Q: What does r²SCAN give for the (100) surface of Sc5AlN6 (space group C2/m) (19.9 Å film)?
A: The electron affinity is 2.99 eV.

Task: estimate the revPBE result for the (110) surface plane of B1 PbTe (4.6 Å film).
Answer: electron affinity 3.47 eV
Measurements on PbTe (Fm-3m) find an electron affinity of 4.6 eV (photoemission).

Q: What does HSE give for a sheet of W12PS11Se12 (remark: doubtful)?
A: The electron affinity is 4.89 eV.

Task: estimate the PBE+D3(BJ) result for the (100) surface of GeSiO4 (space group Pmn21) (5.6 Å film).
Answer: electron affinity 5.24 eV